SevenNet-l3i5 (machine-learned potential) gives Ni2 Rh1 Sc3 (space group No. 123) a bulk modulus of 122 GPa. PET-OMat-S (machine-learned potential) predicts that Ga1 Nb2 Sb2 Sn1 (space group No. 115) has a bulk modulus of 109 GPa. PET-MAD-S 1.6 (machine-learned potential) gives K3 S1 Sc3 Se2 Te3 (space group No. 8) a bulk modulus of 38 GPa. GGA-PBEsol predicts that InAl2P2Sb (space group Imm2) has a bulk modulus of 68 GPa. GGA-PBEsol gives BeCdZn2S4 (space group R3m) a bulk modulus of 75 GPa. HSE06 gives ordered In0.75Al0.25Sb0.75As0.25 (space group No. 25) a bulk modulus of 50 GPa. PET-OMAD-S (machine-learned potential) gives Ga1 N6 Sc2 Y3 (space group No. 65) a bulk modulus of 168 GPa. GGA-PBEsol predicts that Ba1 La1 Si2 Zn2 (space group No. 164) has a bulk modulus of 64 GPa. PET-MAD-S 1.6+D3(BJ) (machine-learned potential) gives Hf2 S6 Si1 (space group No. 162) a bulk modulus of 32 GPa. GGA-PBEsol gives Ni6 P4 Zr1 (space group No. 187) a bulk modulus of 207 GPa. r²SCAN gives iron monosilicide (space group No. 221) a bulk modulus of 269 GPa. In the lab, FeSi (Pm-3m) shows a bulk modulus of 225 GPa (powder, experimental equation of state to 67 GPa). GGA-PBEsol gives ordered Cs0.5Na0.5H (space group No. 160) a bulk modulus of 15 GPa. GGA-PBEsol gives NbTaB2 (space group Pmc21) a bulk modulus of 290 GPa. GGA-PBEsol gives Al1 Mo1 (space group No. 227) a bulk modulus of 196 GPa. GGA-PBEsol predicts that Cd7 Se2 Te5 (space group No. 12) has a bulk modulus of 57 GPa. r²SCAN gives Ag1 Au1 Ca6 Sn4 (space group No. 139) a bulk modulus of 44 GPa.